First-principles data

compound  symmetry  theory  volume [Å³/atom]  measured
intermetallic Mn3Au3Sn2  #38  DFT (PBE)  18.4  -
Cu3Au-type PtNi3  -  DFT (PBEsol)  11.7  -
ordered HfTe0.25Se1.5S0.25  #156  MACE-MPA-0+D3(BJ) (machine-learned potential)  24.7  -
tetragonal TlS  #140  rev-vdW-DF2  26.7  volume 25.76 Å³/atom (diffraction)
MgZnO2  Cm  DFT (PBEsol)  11.9  -
D022 VAl3  I4/mmm  DFT (PBEsol)  14.5  -
La2ZnHg  Fm-3m  PET-OMat-S (machine-learned potential)  28.4  -
ordered ZrSi0.5Ge0.5O4  #82  rev-vdW-DF2  10.3  -
A15 Nb3Sn  Pm-3n  r2SCAN meta-GGA  18.6  volume 18.33 Å³/atom (diffraction)
NbS2Cl2  C2/m  PET-OMAD-S+D3(BJ) (machine-learned potential)  19.8  volume 21.75 Å³/atom (diffraction)
BePbAsP  #160  r2SCAN meta-GGA  22.4  -
Si3C  #160  PET-MAD-S 1.6 (machine-learned potential)  14.6  -
lanarkite (Pb2SO5)  -  r2SCAN meta-GGA  15.4  volume 15.61 Å³/atom (diffraction)
rubidium lanthanum oxide RbLaO2  #166  DFT (PBE)  20.2  volume 19.82 Å³/atom (diffraction)
ordered Sn0.25Si0.75C  #38  MACE-MPA-0 (machine-learned potential)  11.9  -
BiInSe2Te  #160  optB86b-vdW  29.3  -
intermetallic Co4AgPd3  #166  DFT (PBEsol)  12.9  -
Zr4GaAl3  Pmmm  MACE-MPA-0 (machine-learned potential)  19.2  -
HfTaO4  P4/mmm  MACE-MPA-0 (machine-learned potential)  10.7  -
ordered AlP0.6As0.4  #160  MACE-MPA-0 (machine-learned potential)  21.7  -
SrSiN2  P21/c  PET-OMat-S+D3(BJ) (machine-learned potential)  13.6  volume 13.71 Å³/atom (150 K, diffraction)
GaAlS3  Cm  DFT (PBEsol)  18.9  -
monoclinic GaAlO3  -  SevenNet-l3i5 (machine-learned potential)  10.2  -
TaNbO3  Cm  DFT (PBEsol)  11.3  -